First-principles data

[LDA] monoclinic Co2Cu2Ru3 (space group C2/m): density of states within about 0.2 eV of the Fermi level = 1.179 states/eV per atom, spin polarisation near the Fermi level = -8.55 %, largest spin moment on one atom = 1.033 μB
[PBEsol] tetragonal Ta2TiYO8 (space group I-4): energy of formation = -3.06 eV per atom
[PBEsol] double perovskite RuLa2LiO6, under biaxial strain of -1.2% in the (001) plane: volume = 11.9 Å³ per atom [expt.: unstrained RuLa2LiO6 (P21/c): volume = 12.20 Å³/atom (diffraction)]
[optB88-vdW] Au9InSn2 (space group P-6m2), +3% biaxial strain in the (0001) plane: density of states within about 0.4 eV of the Fermi level = 0.359 states/eV per atom
[HISS] monoclinic bromine (space group C2/m): theoretical smallest direct gap = 2.003 eV
[HSE06+BSE] R-niobium pentoxide, under biaxial strain of +2% in the (010) plane: binding energy of the lowest direct exciton = 0.980 eV, refractive index at 589 nm with excitons = 2.205 [expt.: unstrained Nb2O5 (B, C2/c): refractive index = 2.64 (at 632.8 nm)]
[PET-OMAD-S (machine-learned potential)] PbHgSSe (space group P2/m): lowest optical phonon at the zone centre (negative if imaginary) = -92.66 cm⁻¹
[PBEsol] K2PbBr6 (space group I4/m): volume = 32.6 Å³ per atom
[HSE06+D3] monoclinic C10H10O2S2 (space group C2/c), +1.5% equibiaxial strain in (010), other strain components zero: theoretical smallest direct gap = 4.792 eV, energy relative to the unstrained cell = 0.005 meV/atom, mean in-plane stress, positive in tension = 0.357 GPa
[PBEsol] tetragonal Pd2UGe2 (space group I4/mmm): bulk modulus = 144 GPa
[BEEF-vdW] Ag7Al3 (space group C2/m), +2.25% shear strain between [001] and [010] (remark: doubtful): density of states within about 0.2 eV of the Fermi level = 0.243 states/eV per atom
[BEEF-vdW] rhombohedral W2V3 (space group R-3m): density of states within about 0.2 eV of the Fermi level = 1.151 states/eV per atom
[PET-OMat-S (machine-learned potential)] monoclinic CoFe2Mn3 (space group Pm): bulk modulus = 107 GPa
[r2SCANh] orthorhombic Hg4CdSeTe4 (space group Imm2), under biaxial strain of -2% in the (001) plane: volume = 33.4 Å³ per atom
[HSE03] HfTiZr4Si4 (space group P4/m), +1% biaxial strain in the (001) plane: volume = 18.2 Å³ per atom
[vdW-DF] monoclinic AsTe2 (space group C2/m): mean electron mass = 0.09 electron masses
[OFR2] rhombohedral YbRbSe2 (space group R-3m), under biaxial strain of -0.5% in the (0001) plane (remark: 4f levels left out): theoretical smallest direct gap = 2.893 eV
[PBEsol] YGe3O6H3 (space group R3m), on the lattice of ScGe3O6H3: mean electron mass = 0.74 electron masses
[PET-OMAD-S (machine-learned potential)] La2AgPb (space group Fm-3m): energy of formation = -0.50 eV per atom
[PBEsol] rhombohedral NbLi3S3Se (space group R3m): bulk modulus = 11 GPa
[r2SCAN] tetragonal Sn2ZrHfAs2 (space group P4mm): volume = 21.6 Å³ per atom
[vdW-DF2] Mg2Zn3S2Se3 (space group Imm2): theoretical smallest direct gap = 1.955 eV
[LDA] trigonal TiTa3C2Ge2 (space group P3m1): volume = 13.4 Å³ per atom
[rVV10] C6H8N2O2Te (space group P21/c): theoretical band gap = 1.40 eV